According to MS0, CdCuLu [P63/mmc, no. 194] has an average volume per atom of 19.4 Å3/atom.
At the PBE0 level, ordered Cd0.25Hg0.25Zn0.5Te0.25Se0.75 [Cm, no. 8] shows an average volume per atom of 27.4 Å3/atom.
At the PET-OMAD-S (machine-learned potential) level, Ga4IrRu3 [Im-3m, no. 229] shows an average volume per atom of 13.4 Å3/atom.
According to SevenNet-l3i5+D3(BJ) (machine-learned potential), ordered LaI0.5Br2.5 [Cm, no. 8] has an average volume per atom of 32.0 Å3/atom.
At the PBEsol level, Be3Se4Zn [P-43m, no. 215] (+0.5% biaxial strain in the (110) plane) shows an average volume per atom of 18.3 Å3/atom.
At the LDA level, LuAuO2 [P63/mmc] shows an average volume per atom of 15.0 Å3/atom.
According to PBEsol, CsCl-type AgY has an average volume per atom of 23.0 Å3/atom. In experiments on it, the volume is 23.52 Å³/atom (diffraction).
According to GAM, ordered Ge0.5Si2.5N4 [F-43m, no. 216] (-1.6% uniaxial strain along [111]) has an average volume per atom of 8.5 Å3/atom.
According to PBEsol, Au3PdPt8 [C2/m, no. 12] has an average volume per atom of 15.5 Å3/atom.
At the r²SCAN level, AlB2-type HfB2 [P6/mmm] (+0.75% biaxial strain in the (10-10) plane) shows an average volume per atom of 10.0 Å3/atom. Experiment gives unstrained HfB2 (P6/mmm) a volume of 9.90 Å³/atom (diffraction).
According to PET-OMAD-S (machine-learned potential), AgO2Sc [P63/mmc, no. 194] (at 4 GPa) has an average volume per atom of 13.1 Å3/atom.
According to PBEsol, ordered Ga0.75Al0.25Sb [Amm2, no. 38] has an average volume per atom of 28.7 Å3/atom.
At the optPBE-vdW level, body-centered cubic K (+1% biaxial strain in the (001) plane) shows an average volume per atom of 71.5 Å3/atom. As measured, unstrained K (Im-3m) has a volume of 71.77 Å³/atom (66 K, diffraction).
According to r²SCAN, ordered In0.5Al0.5As0.5Sb0.5 [Pmm2, no. 25] (-1.2% uniaxial strain along [010]) has an average volume per atom of 28.5 Å3/atom.
At the r²SCAN level, BaO8P2Zr [P-3m1, no. 164] shows an average volume per atom of 15.1 Å3/atom.
According to r²SCAN, InAl2NAs2 [Cm] (at 4 GPa) has an average volume per atom of 18.6 Å3/atom.